DFT results

Q: What does r2SCAN give for the (010) surface of NiCu<sub>5</sub>Al<sub>6</sub> (Cmmm, orthorhombic) (6.2 Å thick layer)?
A: The density of states within about 0.2 eV of the Fermi energy is 0.284 states/eV per atom.

Task: estimate the WC result for the (110) surface of Ca<sub>4</sub>ZnAl (P4/mmm, tetragonal) (5.2 Å thick layer).
Answer: vacuum work function 2.81 eV

Task: estimate the PET-OMAD-S (machine-learned potential) result for a V<sub>Ir</sub><sup>0</sup> center (site 1 of 2) in Ti<sub>3</sub>Nb<sub>3</sub>Ir<sub>2</sub> (Pmm2, orthorhombic) (32-atom supercell, referenced to the pure elements).
Answer: formation enthalpy 4.54 eV

Task: estimate the r2SCAN result for Y<sub>5</sub>TeSe<sub>5</sub> (C2/m, monoclinic).
Answer: E<sub>form</sub> -2.02 eV per atom

Task: estimate the r2SCAN+SOC result for Cs<sub>4</sub>BeP<sub>2</sub> (R-3m, rhombohedral) (remark: doubtful: it includes the strain energy of another functional's geometry).
Answer: E<sub>form</sub> -0.51 eV per atom

Q: What does HSE06 give for a Ga<sub>Ge</sub> center in TaGe<sub>2</sub> (P3<sub>2</sub>12, trigonal) (1 of 18 replaced)?
A: The density of states within about 0.4 eV of the Fermi energy is 0.263 states/eV per atom.

Q: What does TM give for the (100) surface of MnP-type RhAs (5.6 Å thick layer)?
A: The density of states within about 0.2 eV of the Fermi energy is 0.817 states/eV per atom.

Q: What does r2SCAN give for P substituting for Te in CuSbTe (P213) (1 in 8)?
A: The density of states within about 0.4 eV of the Fermi energy is 0.451 states/eV per atom.

Task: estimate the HSE06 result for Sb substituting for Bi in LuBiO3 (R3c) (12.5% Sb).
Answer: a-axis length 6.026 Å, lattice constant c 15.31 Å, ⟨d⟩ from the doped site to its 6 NNs 2.476 Å and lattice volume change on a per-atom basis 2.239 %

Task: estimate the HISS result for the (110) surface of Ti<sub>2</sub>Pt<sub>2</sub>InBi (I-42d, tetragonal) (4.4 Å thick layer).
Answer: calculated lowest direct bandgap 0.447 eV

Q: What does r2SCAN give for the (110) surface of Y<sub>8</sub>IrZn<sub>2</sub> (C2/m, monoclinic) (4.8 Å thick layer)?
A: The vacuum work function is 2.88 eV.

Q: What does PET-OMat-S (machine-learned potential) give for Mn<sub>2</sub>CoBi<sub>3</sub>S<sub>6</sub> (C2/m, monoclinic)?
A: The cell volume per atom is 20.7 A^3/atom.

Task: estimate the r2SCAN+D3(BJ)-ATM result for a neutral As vacancy (site 2 of 3) in Y6PAs5 (C2/m) (36-atom cell, from the pure elements).
Answer: formation enthalpy 3.79 eV

Q: What does PBEsol give for the (010) surface of Ca2PtAu (Amm2) (3.9 Å film)?
A: The vacuum work function is 2.55 eV.

Q: What does HSE06 give for the (110) surface of FeCo<sub>2</sub>Pt<sub>5</sub>Ni<sub>2</sub> (P4/mmm, tetragonal) (5.7 Å thick layer) (remark: doubtful: the cells may be in different spin or electronic states, so their differences needn't come from the stated change)?
A: The vacuum work function is 4.83 eV.

Task: estimate the MACE-MPA-0 (machine-learned potential) result for Mg2Hg4S2Te3Se (Cm).
Answer: E<sub>form</sub> -0.49 eV per atom

Q: What does LDA give for a (100)-oriented film of MnPd<sub>2</sub>Ga (approximately 8 Å in thickness, {110}-oriented in the parent tetragonal frame, indium in place of the outermost gallium) (remark: doubtful)?
A: The spin polarization ratio near the Fermi energy is -17.82 %.

Task: estimate the PBEsol result for Ga<sub>5</sub>N<sub>3</sub>As<sub>2</sub> (C2, monoclinic).
Answer: cell volume per atom 15.1 A^3/atom

Q: What does PET-MAD-S 1.6 (machine-learned potential) give for an In<sub>Ge</sub> center (4-fold site) in La<sub>2</sub>Zn<sub>4</sub>SnGe<sub>3</sub> (C222, orthorhombic) (1 of 9 replaced)?
A: The ΔE<sub>sub</sub> is -0.19 eV.

Q: What does r2SCAN give for the (100) surface of UIr<sub>2</sub>Ge<sub>2</sub> (P4/nmm, tetragonal) (6.2 Å thick layer) (remark: not the ground state; doubtful: it includes the strain energy of another functional's geometry)?
A: The surface energy γ is 1.59 J m⁻².

Q: What does MS-B86bl give for Pb substituting for Hg in HgO (P3221) (1 in 12)?
A: The calculated max. energy gap near E<sub>F</sub> is 1.123 eV and the calculated electronic gap between occupied and empty levels is 1.123 eV.
Measurements on undoped HgO (Pnma) find a band gap of 2.2 eV (at an unstated temperature).

Q: What does PET-MAD-S 1.6 (machine-learned potential) give for V<sub>4</sub>GaGeC<sub>2</sub> (P-6m2, hexagonal)?
A: The Hill-averaged shear modulus G<sub>H</sub> is 111.3 GPa, the aggregate Young's modulus Y (VRH) is 268.6 GPa, the C<sub>11</sub> is 287.2 GPa, the C<sub>12</sub> is 74.30 GPa, the C<sub>13</sub> is 101.8 GPa and the C<sub>33</sub> is 243.8 GPa.

Task: estimate the r2SCAN+D3(BJ) result for a C<sub>Zn</sub> center in hexagonal ZnS (1 of 24 replaced).
Answer: ΔE<sub>sub</sub> 6.73 eV

Task: estimate the OFR2 result for a P<sub>In</sub><sup>0</sup> center (next to 1 N) in In<sub>4</sub>NP<sub>3</sub> (Pmm2, orthorhombic) (32-atom supercell, referenced to the pure elements) (remark: doubtful: it includes the strain energy of another functional's geometry).
Answer: formation enthalpy 1.68 eV